DFT results

Within DFT (PBEsol), InGa5N6 in Cm (+2% uniaxial strain along [100]) is found to have a mean atomic volume of 12 Å³ per atom. MgZnO2 in P4/mmm (+2% uniaxial strain along [100]) was studied in rigid-ion Morse (force field), where its mean atomic volume equals 9 Å³ per atom. Within RPBE, SnSi2CGe2 in I-4m2 is found to have a mean atomic volume of 20 Å³ per atom. Te3MoO12 in Im-3m was studied in DFT-LDA, where its mean atomic volume equals 13 Å³ per atom. Within SevenNet-0 (machine-learned potential), RbLiSr2Cl6 in P4/mmm (at 3 GPa) is found to have a mean atomic volume of 32 Å³ per atom. Within DFT-LDA, NiAgCu2 in P2 is found to have a mean atomic volume of 12 Å³ per atom. Within DFT (PBEsol), BaHf2O5 in C2/m is found to have a mean atomic volume of 15 Å³ per atom. NbPtS2Se2 in C2/m was studied in rVV10, where its mean atomic volume equals 22 Å³ per atom. Within MACE-MPA-0 (machine-learned potential), CdZnSnO4 in Pmma is found to have a mean atomic volume of 13 Å³ per atom. ordered Sn1.5Ge0.5C in I-4m2 (uniaxial strain ε = +0.75% along [110]) was studied in PET-OMAD-S (machine-learned potential), where its mean atomic volume equals 20 Å³ per atom. Within GFN1-xTB (tight binding), InB3As4 in P-43m is found to have a mean atomic volume of 16 Å³ per atom. Within MACE-MPA-0 (machine-learned potential), MgTi4O8 in R-3m ((0001) in-plane biaxial strain of +1%) is found to have a mean atomic volume of 12 Å³ per atom. Within MACE-MPA-0 (machine-learned potential), GaAlNP in Pmm2 ((010) in-plane biaxial strain of -0.5%) is found to have a mean atomic volume of 15 Å³ per atom. Within r2SCAN meta-GGA, CaZrPd4P4 in C2/m ((100) in-plane biaxial strain of -0.5%) is found to have a mean atomic volume of 16 Å³ per atom. Within DFT (PBEsol), ordered AuCl0.5Br0.5 in Amm2 is found to have a mean atomic volume of 21 Å³ per atom. Fe2Se3O9 in P63/m (+1.5% uniaxial strain along [0001]) was studied in CHGNet 0.3.0 (machine-learned potential) (remark: not the ground state), where its mean atomic volume equals 16 Å³ per atom. As measured, unstrained Fe2Se3O9 (P63/m) has a volume of 14.04 Å³/atom (293 K, diffraction). ZrW2 in Fd-3m was studied in PW91, where its mean atomic volume equals 19 Å³ per atom. Experimentally, ZrW2 (Fd-3m) has a volume of 18.36 Å³/atom (diffraction). Within SCAN, spinel hafnium(IV) nitride is found to have a mean atomic volume of 13 Å³ per atom. In experiments on Hf3N4 (I-43d), the volume is 10.75 Å³/atom (diffraction). Within DFT (PBEsol), HfNiSi2 in P4/mmm is found to have a mean atomic volume of 14 Å³ per atom. LaNi2Zn in P63/mmc ((10-10) in-plane biaxial strain of +3%) was studied in MACE-MPA-0 (machine-learned potential), where its mean atomic volume equals 17 Å³ per atom. Within PET-OMat-S (machine-learned potential), MoAl5 in R-3c is found to have a mean atomic volume of 15 Å³ per atom. In the lab, it shows a volume of 15.47 Å³/atom (diffraction). Cr3NiAl2C in Fd-3m was studied in DFT (PBE), where its mean atomic volume equals 11 Å³ per atom. Within MACE-MPA-0 (machine-learned potential), rhombohedral Al4C3 in R-3m (-1.2% uniaxial strain along [1-100]) is found to have a mean atomic volume of 12 Å³ per atom. Experimentally, unstrained Al4C3 (R-3m) has a volume of 11.42 Å³/atom (diffraction). MgAgP in P-62m was studied in DFT (PBE), where its mean atomic volume equals 18 Å³ per atom.